{"formula": "thiogallate-type cadmium aluminum selenide", "xc": "r²SCAN+rVV10", "computed minimum direct band gap [eV]": 2.68, "experiment": "optical gap 2.95 eV (assuming a direct transition, at room temperature, by optical transmittance and reflectance, on a single crystal)"}
{"formula": "orthorhombic Sn(AsO4)F", "sg": "Pnma, no. 62", "xc": "DFT-r2SCAN", "computed minimum direct band gap [eV]": 3.00, "computed band gap including spin-orbit coupling [eV]": 3.01}
{"formula": "olivine-type Mg2GeSe4", "xc": "DFT-r2SCAN", "computed minimum direct band gap [eV]": 2.02, "experiment": "band gap 2.02 eV (orthorhombic, single crystal)"}
{"formula": "brownmillerite dicalcium ferrite", "xc": "r²SCAN+U", "computed minimum direct band gap [eV]": 2.32}
{"formula": "hexagonal C6O3N6", "sg": "P63/m, no. 176", "xc": "r²SCAN+rVV10", "computed minimum direct band gap [eV]": 2.59}
{"formula": "triclinic Gd4Zr3O12", "sg": "P1, no. 1", "xc": "DFT-r2SCAN", "computed minimum direct band gap [eV]": 4.56}
{"formula": "monoclinic Ba2VO(PO4)2", "sg": "C2/c, no. 15", "xc": "r²SCAN+U", "computed minimum direct band gap [eV]": 2.32}
{"formula": "orthorhombic yttrium orthosilicate", "sg": "Pnma, no. 62", "xc": "DFT-r2SCAN", "computed minimum direct band gap [eV]": 5.17, "experiment": "Y2SiO5 (C2/c): optical gap 6.69 eV (8 K)"}
{"formula": "Ba3V2S8", "sg": "R-3m", "xc": "r²SCAN+rVV10", "computed minimum direct band gap [eV]": 1.69}
{"formula": "monoclinic KAu(NO3)4", "sg": "P21/c, no. 14", "xc": "DFT-r2SCAN", "computed minimum direct band gap [eV]": 2.61, "computed band gap including spin-orbit coupling [eV]": 2.62}
{"formula": "monoclinic sodium trihydrogen selenite", "sg": "P21/c, no. 14", "xc": "DFT-r2SCAN", "computed minimum direct band gap [eV]": 4.90, "experiment": "optical gap 4.95 eV (α, single crystal, 293 K, optical absorption edge)"}
{"formula": "triclinic MgMnB2O5", "sg": "P-1, no. 2", "xc": "r²SCAN+U", "computed minimum direct band gap [eV]": 4.12}
{"formula": "orthorhombic TiVO4", "sg": "Pmn21, no. 31", "xc": "r²SCAN+U", "computed minimum direct band gap [eV]": 1.25}
{"formula": "monoclinic CuSO4·3H2O", "sg": "Cc, no. 9", "xc": "DFT-r2SCAN", "computed minimum direct band gap [eV]": 1.58}
{"formula": "orthorhombic Ca2PdO4", "sg": "Pbam, no. 55", "xc": "DFT-r2SCAN", "computed minimum direct band gap [eV]": 1.38}
{"formula": "cubic double perovskite strontium magnesium tungstate", "xc": "DFT-r2SCAN", "computed minimum direct band gap [eV]": 3.39, "computed band gap including spin-orbit coupling [eV]": 3.29, "experiment": "Sr2MgWO6 (I4/m): band gap 3.6 eV (powder, diffuse reflectance), optical gap 3.6 eV (onset of absorption, approximate)"}
{"formula": "La13Gd3O24", "sg": "C2", "xc": "DFT-r2SCAN", "computed minimum direct band gap [eV]": 4.03}
{"formula": "Sr2GeO4", "sg": "Pnma", "xc": "DFT-r2SCAN", "computed minimum direct band gap [eV]": 4.61}
{"formula": "monoclinic SrSnSiO5", "sg": "C2/c, no. 15", "xc": "DFT-r2SCAN", "computed minimum direct band gap [eV]": 4.16, "computed band gap including spin-orbit coupling [eV]": 4.00}
{"formula": "Nd(OH)2Cl", "sg": "P21/m", "xc": "DFT-r2SCAN", "remark": "4f levels left out", "computed minimum direct band gap [eV]": 5.46}
{"formula": "orthorhombic MgGaON", "sg": "Pca21, no. 29", "xc": "DFT-r2SCAN", "computed minimum direct band gap [eV]": 2.65}